## Al$_2$Ga$_2$NP$_3$ [Cm]
PBE results
theoretical bandgap: 1.01 eV

## ZrSi$_5$N$_8$ [Pm], -2.4% biaxial strain parallel to (100)
HSE06@PBE results
theoretical bandgap: 3.90 eV

## CaGe2 [P63mc], +1% biaxial strain in the (0001) plane
PBE results
theoretical bandgap: 0.00 eV

## Zn$_2$Cd$_2$S$_3$Se [P3m1], +3% biaxial strain parallel to (0001)
GLLB-SC results
theoretical bandgap: 1.99 eV

## intermetallic KBi$_2$ [Fd$\bar{3}$m]
PBE+D3(BJ) results
theoretical bandgap: 0.00 eV
measured: band gap = 0 eV (a metal, no gap)

## GeSnSTe [Amm2]
rev-vdW-DF2 results
theoretical bandgap: 0.00 eV

## CsKClI [P4/mmm], external pressure of 2 GPa
HSE06@PBE results
theoretical bandgap: 5.06 eV

## FePt (iron platinum) [R$\bar{3}$m], NM calculation
PBE results
theoretical bandgap: 0.00 eV
measured: FePt (P4/mmm): band gap = 0 eV (metallic, no gap)